1. SnTaS4, two-dimensional structure: PET-OMat-S (machine-learned potential) formation energy per atom -0.7 eV per atom
2. Zn3ScC2 (P6/mmm, No. 191): PET-OMat-S (machine-learned potential) G_Hill 18.62 GPa, Young's modulus (Voigt–Reuss–Hill average) 53.23 GPa, elastic stiffness c11 136.5 GPa, elastic stiffness c12 132.8 GPa, elastic stiffness c13 79.39 GPa, elastic stiffness c33 290.1 GPa
3. ZrHfS4 (P2/m, No. 10), -2% biaxial strain in the (100) plane: SevenNet-0+D3(BJ) (machine-learned potential) total energy per atom referenced to zero strain 8.579 meV per atom, average in-plane normal stress (+ tensile, − compressive) -3.225 GPa
4. Ga4Sb3Bi (P-4m2, No. 115): GGA-PBE (remark: doubtful) G_Hill 20.35 GPa, Young's modulus (Voigt–Reuss–Hill average) 52.64 GPa, elastic stiffness c11 78.88 GPa, elastic stiffness c12 16.60 GPa, elastic stiffness c13 32.14 GPa, elastic stiffness c33 62.85 GPa
5. MgNiCr4O8 (F-43m), +1.2% biaxial strain in the (111) plane: GGA-PBEsol (remark: doubtful) DOS near E_F (about ±0.4 eV) 0.606 states/eV per atom, spin polarisation near the Fermi level 21.13 %, total energy per atom referenced to zero strain 7.098 meV per atom
6. Sc2Al2C2Sn (R3m, No. 160): SevenNet-0 (machine-learned potential) formation energy per atom -0.1 eV per atom
7. TaGaSr2O6 (I4/m, No. 87), +1% biaxial strain in the (001) plane, other dimensions held: GGA-PBE static dielectric constant κ 37 [experiment: unstrained Sr(Ga0.5Ta0.5)O3 (alloy, cubic): static permittivity 26.9]
8. MoWS2Se2 (P-6m2, No. 187), at 8 GPa: SevenNet-l3i5+D3(BJ) (machine-learned potential) lowest q = 0 optical phonon frequency ν_opt (minus sign if imaginary) 28.09 cm^-1
9. AlBN2 (P-6m2, No. 187), at 1 GPa: LDA (VWN) calculated E_g 2.1 eV
10. LuFe6Ge3Si3 (P-6m2), +2.4% uniaxial strain along [0001], other dimensions held: GGA-PBE magnetization M 0.6 Bohr magnetons per atom
11. Li2VFeS4 (C2/m): SevenNet-0 (machine-learned potential) lowest q = 0 optical phonon frequency ν_opt (minus sign if imaginary) -99.83 cm^-1
12. NbV2TiO8 (C2/m, No. 12): PET-OMat-S (machine-learned potential) (remark: without LO-TO splitting) maximum zone-center phonon frequency (no LO-TO splitting) 713 cm^-1
13. Si2SnGe (P-4m2, No. 115): GGA-PBEsol formation energy per atom 0.1 eV per atom
14. MoO2Br2, two-dimensional structure, -0.5% biaxial strain in its plane: MACE-MPA-0 (machine-learned potential) total energy per atom referenced to zero strain 0.526 meV per atom, average in-plane stress σ_2D (+ tensile, − compressive) -0.549 N/m
15. TiZrN2Cl2 (Pmm2, No. 25): SevenNet-0+D3(BJ) (machine-learned potential) lowest q = 0 optical phonon frequency ν_opt (minus sign if imaginary) -100.8 cm^-1
16. ReTiSe4 (P-6m2, No. 187): vdW-DF-cx DOS near E_F (about ±0.2 eV) 0.742 states/eV per atom, highest spin moment of any atom 0.002 μB
17. ZrHfSnBaO6 (I-4, No. 82): MACE-MPA-0 (machine-learned potential) formation energy per atom -3.0 eV per atom
18. AlGa2P3 (P3m1, No. 156): GGA-PBEsol atomic volume 20 Å3/atom
19. InCuAgPd (P3m1, No. 156): GGA-PBE a-axis length 3.026 angstrom, cell parameter along the c axis 8.627 angstrom, crystallographic density D_x 9.530 g/cm³, average nearest-neighbor distance 2.735 angstrom
20. LaZn2 (P6/mmm): LDA formation energy per atom -0.3 eV per atom [experiment: LaZn2 (Imma): formation enthalpy -101.1 kJ/mol, or -0.3493 eV/atom (powder, 298 K, solution calorimetry in liquid tin)]
21. Cd4SSe3 (P4/mmm): rev-vdW-DF2 crystallographic density D_x 6.628 g/cm³, average nearest-neighbor distance 2.778 angstrom, a-axis length 3.992 angstrom, cell parameter along the c axis 11.29 angstrom, mean Cd-site bond distance (CN = 3) 2.803 angstrom
22. Ge2Ga2Te5 (Cm, No. 8): PET-OMat-S (machine-learned potential) formation energy per atom -0.1 eV per atom
23. Fe3CoPt4Ni4 (Pmm2), +1% uniaxial strain along [100]: GGA-PBE longest Fe–neighbour distance in the first coordination sphere 2.728 angstrom, average Poisson strain -0.359 %
24. CoFeMn2 (Pmm2, No. 25), -1% uniaxial strain along [001]: GGA-PBEsol (remark: doubtful) DOS near E_F (about ±0.2 eV) 1.104 states/eV per atom, average electron speed at the Fermi level 2.838 10⁵ m/s, total energy per atom referenced to zero strain 1.438 meV per atom, axial stress under uniaxial loading (tensile positive) -4.721 GPa